DFT results

- Fe8Hg2Al3B8 (space group #71): DFT-r2SCAN mean atomic volume 10.0 Å³/atom
- CoTeI (space group #59): r2SCAN+rVV10 mean atomic volume 26.2 Å³/atom
- hexagonal ZrRuP: DFT-r2SCAN mean atomic volume 15.2 Å³/atom
- InSnF3 (space group #147): optB86b-vdW mean atomic volume 21.0 Å³/atom
- CsMgCl3 (space group R-3m): r2SCAN+rVV10 mean atomic volume 26.8 Å³/atom
- Sr3GeO5 (space group P4/ncc): DFT-r2SCAN mean atomic volume 15.4 Å³/atom
- Cu2ZrGeS4 (space group #12): DFT-r2SCAN mean atomic volume 19.4 Å³/atom
- MgNi2 (space group Fd-3m): DFT-r2SCAN mean atomic volume 12.8 Å³/atom; vs experiment: MgNi2 (P63/mmc): volume = 13.29 Å³/atom (diffraction)